Simulation summary

InGa3Te2S2 (space group P3m1), As substituting for Te (site 2 of 2), 1 in 8 by revPBE+D3(BJ) (remark: doubtful) → net spin moment of the cell 0.001 μB, largest spin moment on one atom 0.000 μB
NiAs-type platinum monobismuthide (space group P6$_{3}$/mmc) by DFT-PBEsol → volume 22.6 Å³/atom; vs experiment: volume 22.13 Å³/atom (diffraction)
MoP$_{2}$Ti (space group Imm2), (010) surface plane, 8.3 Å thick film by DFT-PBE → work function 4.58 eV
Ag$_{2}$NaS$_{4}$Sb (space group I-42m) by vdW-DF → calculated widest gap near the Fermi level 1.132 eV, calculated gap between filled and empty levels 0.794 eV